Calculated properties

At the PBE+D3(BJ) level, tetragonal BiOCl (+2% [001] uniaxial strain) shows a unit cell dimension a of 3.894 Å, a cell parameter along the c axis of 7.475 Å, a D_calc of 7.629 g/cm3, a mean distance to the closest neighbouring atom of 2.575 Å, a shortest O–neighbor distance in the first coordination shell of 2.330 Å and a largest O–ligand distance in the first coordination shell of 2.330 Å. Measurements on unstrained BiOCl (P4/nmm) find a = 3.886 Å (powder). Measurements on unstrained BiOCl (bismoclite, P4/nmm) find a density of 7.72 g/cm³.
At the DFT (PBE) level, tetragonal GeZn2PSb (P4mm) (under 3 GPa pressure) shows a unit cell dimension a of 3.890 Å, a cell parameter along the c axis of 7.016 Å, a D_calc of 5.571 g/cm3, a mean distance to the closest neighbouring atom of 2.659 Å, a shortest Zn–neighbor distance in the first coordination shell of 2.596 Å and a largest Zn–ligand distance in the first coordination shell of 2.961 Å.
According to PBE+U, rhombohedral CaMn2As2O8 (R-3) has a unit cell dimension a of 5.336 Å and a cell parameter along the c axis of 19.13 Å.
According to DFT (PBEsol), KAsO2 (Pbcm) (-1% biaxial strain in the (100) plane) has a unit cell dimension a of 7.192 Å, a lattice parameter b of 7.314 Å, a cell parameter along the c axis of 5.363 Å, a D_calc of 3.438 g/cm3, a mean distance to the closest neighbouring atom of 1.971 Å and a shortest As–neighbor distance in the first coordination shell of 1.711 Å. Experiment gives KAsO2 (Pbcm) a = 7.151, b = 7.48, c = 5.392 Å (diffraction, on the paper's own axes).
At the PBE+U level, orthorhombic Na3VF8 (Cmcm) shows a unit cell dimension a of 7.295 Å, a lattice parameter b of 15.07 Å and a cell parameter along the c axis of 6.681 Å.
According to rev-vdW-DF2, monoclinic CoAgTe4 (P2/m) has a unit cell dimension a of 5.205 Å, a lattice parameter b of 3.923 Å, a cell parameter along the c axis of 7.306 Å, a D_calc of 7.546 g/cm3, a mean distance to the closest neighbouring atom of 2.600 Å and a conventional unit cell angle β of 92.83 degrees.
According to DFT (PBE), tetragonal ordered ZnS0.4Se0.6 (I-4m2) has a unit cell dimension a of 3.976 Å, a cell parameter along the c axis of 28.08 Å, a D_calc of 4.699 g/cm3, a mean distance to the closest neighbouring atom of 2.417 Å, a shortest S–neighbor distance in the first coordination shell of 2.383 Å and a largest S–ligand distance in the first coordination shell of 2.384 Å.
According to DFT (PBEsol), orthorhombic TiCoPtAl (Pmmm) has a unit cell dimension a of 3.505 Å, a lattice parameter b of 3.838 Å, a cell parameter along the c axis of 4.005 Å, a D_calc of 10.14 g/cm3 and a mean distance to the closest neighbouring atom of 2.599 Å.
At the DFT (PBEsol) level, MgZn2O3 (Cm) (+2.4% biaxial strain in the (100) plane) shows a unit cell dimension a of 11.51 Å, a lattice parameter b of 3.339 Å, a cell parameter along the c axis of 7.836 Å, a D_calc of 4.648 g/cm3, a mean distance to the closest neighbouring atom of 1.984 Å and a shortest Zn–neighbor distance in the first coordination shell of 1.979 Å.
At the DFT (PBEsol) level, monoclinic AuCu3Ge4 (P2/m) (+1.5% [100] uniaxial strain) shows a unit cell dimension a of 5.112 Å, a lattice parameter b of 3.881 Å, a cell parameter along the c axis of 6.547 Å, a D_calc of 8.670 g/cm3, a mean distance to the closest neighbouring atom of 2.493 Å and a shortest Ge–neighbor distance in the first coordination shell of 2.444 Å.
According to DFT (PBE), orthorhombic PdNi6AgIn4 (Pmm2) has a unit cell dimension a of 4.432 Å, a lattice parameter b of 5.185 Å, a cell parameter along the c axis of 8.868 Å, a D_calc of 8.357 g/cm3, a mean distance to the closest neighbouring atom of 2.569 Å and a shortest In–neighbor distance in the first coordination shell of 2.589 Å.
According to r²SCAN+D3(BJ), triclinic H2SeO3 (P1) (under 6 GPa pressure) has a unit cell dimension a of 3.924 Å, a lattice parameter b of 5.005 Å, a cell parameter along the c axis of 5.617 Å, a D_calc of 4.004 g/cm3, a mean distance to the closest neighbouring atom of 1.204 Å and a shortest O–neighbor distance in the first coordination shell of 0.994 Å. Measurements on H2SeO3 (P212121) at ambient pressure find a density of 3004 kg/m³ (288 K).
At the DFT-LDA level, hexagonal ReSeO6 (P6/mmm) (under 3 GPa pressure) shows a unit cell dimension a of 7.132 Å, a cell parameter along the c axis of 7.438 Å, a D_calc of 5.491 g/cm3, a mean distance to the closest neighbouring atom of 1.850 Å, a shortest O–neighbor distance in the first coordination shell of 1.821 Å and a largest O–ligand distance in the first coordination shell of 1.898 Å.
At the DFT (PBE) level, monoclinic In6Se7 (P21/m) (-2% [100] uniaxial strain) shows a unit cell dimension a of 9.427 Å, a lattice parameter b of 4.161 Å, a cell parameter along the c axis of 18.23 Å, a D_calc of 5.868 g/cm3, a mean distance to the closest neighbouring atom of 2.752 Å and a shortest In–neighbor distance in the first coordination shell of 2.674 Å. As measured, In6Se7 (P21/m) has a = 9.433, b = 4.068 Å (300 K, powder X-ray diffraction, on the paper's own axes).
According to DFT (PBEsol), orthorhombic Li4SnSiP4 (Amm2) has a unit cell dimension a of 10.36 Å, a lattice parameter b of 3.225 Å, a cell parameter along the c axis of 10.79 Å, a D_calc of 2.750 g/cm3, a mean distance to the closest neighbouring atom of 2.396 Å and a shortest Li–neighbor distance in the first coordination shell of 2.402 Å.
At the PBE+D3(BJ) level, rhombohedral Sn3SSe5 (R3) ((0001)-plane biaxial strain: -0.75%) shows a unit cell dimension a of 6.552 Å, a cell parameter along the c axis of 18.08 Å, a D_calc of 5.802 g/cm3, a mean distance to the closest neighbouring atom of 2.664 Å, a shortest Sn–neighbor distance in the first coordination shell of 2.603 Å and a largest Sn–ligand distance in the first coordination shell of 2.726 Å.
According to DFT (PBEsol), monoclinic ordered Ga0.75Al0.25As (Cm) has a unit cell dimension a of 13.28 Å, a lattice parameter b of 4.007 Å, a cell parameter along the c axis of 6.934 Å, a D_calc of 4.898 g/cm3, a mean distance to the closest neighbouring atom of 2.451 Å and a conventional unit cell angle β of 100.1 degrees.
At the r2SCAN meta-GGA level, Hf3CN2 (P6322) (+1.6% biaxial strain in the (0001) plane) shows a unit cell dimension a of 5.569 Å, a cell parameter along the c axis of 5.430 Å, a D_calc of 13.11 g/cm3, a mean distance to the closest neighbouring atom of 2.299 Å, a shortest C–neighbor distance in the first coordination shell of 2.299 Å and a largest C–ligand distance in the first coordination shell of 2.299 Å.
At the DFT (PBE) level, tetragonal CoAl3 (P4/mmm) shows a unit cell dimension a of 2.751 Å, a cell parameter along the c axis of 7.508 Å, a D_calc of 4.087 g/cm3 and a mean distance to the closest neighbouring atom of 2.543 Å.
At the DFT (PBE) level, orthorhombic La2CoNiBi (Pbam) shows a unit cell dimension a of 7.550 Å, a lattice parameter b of 15.12 Å and a cell parameter along the c axis of 4.174 Å.
At the DFT (PBEsol) level, orthorhombic Hf2ZrNbO8 (Pmm2) shows a unit cell dimension a of 3.556 Å, a lattice parameter b of 3.556 Å, a cell parameter along the c axis of 10.19 Å, a D_calc of 8.623 g/cm3, a mean distance to the closest neighbouring atom of 2.057 Å and a shortest Zr–neighbor distance in the first coordination shell of 2.070 Å.
At the rev-vdW-DF2 level, trigonal YGe2SbTe5 (P3m1) (+2.4% [0001] uniaxial strain) shows a unit cell dimension a of 4.252 Å, a cell parameter along the c axis of 17.62 Å, a D_calc of 5.982 g/cm3, a mean distance to the closest neighbouring atom of 2.984 Å, a shortest Te–neighbor distance in the first coordination shell of 2.935 Å and a largest Te–ligand distance in the first coordination shell of 3.279 Å.
According to DFT (PBE), trigonal FeNiO2 (P3m1) has a unit cell dimension a of 3.010 Å, a cell parameter along the c axis of 14.74 Å, a D_calc of 6.311 g/cm3 and a mean distance to the closest neighbouring atom of 2.118 Å.
At the DFT (PBEsol) level, tetragonal ZrMoCoSi2 (I-4m2) ((001)-plane biaxial strain: -0.5%) shows a unit cell dimension a of 3.726 Å, a cell parameter along the c axis of 10.67 Å, a D_calc of 6.779 g/cm3, a mean distance to the closest neighbouring atom of 2.457 Å, a shortest Zr–neighbor distance in the first coordination shell of 2.875 Å and a largest Zr–ligand distance in the first coordination shell of 3.253 Å.
According to PBE+D3(BJ), Mo3ReS8 (Pmm2) has a unit cell dimension a of 3.135 Å, a lattice parameter b of 12.06 Å, a cell parameter along the c axis of 5.456 Å, a D_calc of 5.881 g/cm3 and a mean distance to the closest neighbouring atom of 2.391 Å.
At the DFT (PBE) level, monoclinic InGaPSb (Pm) ((001)-plane biaxial strain: -1.5%) shows a unit cell dimension a of 6.982 Å, a lattice parameter b of 4.206 Å, a cell parameter along the c axis of 7.521 Å, a D_calc of 5.072 g/cm3, a mean distance to the closest neighbouring atom of 2.518 Å and a shortest Ga–neighbor distance in the first coordination shell of 2.384 Å.
According to PBE+D3(BJ), trigonal HfZrSn2S8 (P3m1) has a unit cell dimension a of 3.641 Å, a cell parameter along the c axis of 23.30 Å, a D_calc of 4.739 g/cm3, a mean distance to the closest neighbouring atom of 2.563 Å, a shortest Hf–neighbor distance in the first coordination shell of 2.544 Å and a largest Hf–ligand distance in the first coordination shell of 2.546 Å.
At the DFT (PBEsol) level, GeSi2O6 (C222) (+0.8% uniaxial strain along [001]) shows a unit cell dimension a of 5.157 Å, a lattice parameter b of 9.046 Å, a cell parameter along the c axis of 5.740 Å, a D_calc of 2.788 g/cm3, a mean distance to the closest neighbouring atom of 1.641 Å and an avg. transverse strain εT of -0.354 %.
At the DFT (PBE) level, tetragonal Pb2ZrSnO6 (P4/mmm) (under 2.5 GPa pressure) shows a unit cell dimension a of 4.149 Å, a cell parameter along the c axis of 8.215 Å, a D_calc of 8.457 g/cm3, a mean distance to the closest neighbouring atom of 2.225 Å and a mean distance d_avg of the 6 nearest atoms from the Zr site of 2.076 Å.
At the DFT (PBE) level, hexagonal MoSiC2 (P63mc) shows a unit cell dimension a of 3.115 Å, a cell parameter along the c axis of 11.19 Å, a D_calc of 5.226 g/cm3 and a mean distance to the closest neighbouring atom of 1.941 Å.
At the DFT (PBEsol) level, B20 CoSi (P213) (+1.6% biaxial strain in the (111) plane) shows a unit cell dimension a of 4.417 Å, a D_calc of 6.710 g/cm3, a mean distance to the closest neighbouring atom of 2.307 Å, a shortest Si–neighbor distance in the first coordination shell of 2.277 Å, a largest Si–ligand distance in the first coordination shell of 2.765 Å and a perpendicular strain ε⊥ along the (111) normal of -1.121 %. In experiments on unstrained CoSi (FeSi type (B20), P213), a = 4.447 Å (X-ray diffraction). In experiments on unstrained CoSi (FeSi type, P213), the density is 6.506 g/cm³.
According to DFT (PBE), LaFe3Si2 (P6/mmm) (-1.2% biaxial strain in the (0001) plane) has a unit cell dimension a of 5.240 Å, a cell parameter along the c axis of 3.738 Å, a D_calc of 6.774 g/cm3, a mean distance to the closest neighbouring atom of 2.508 Å, a shortest La–neighbor distance in the first coordination shell of 3.026 Å and a largest La–ligand distance in the first coordination shell of 3.218 Å.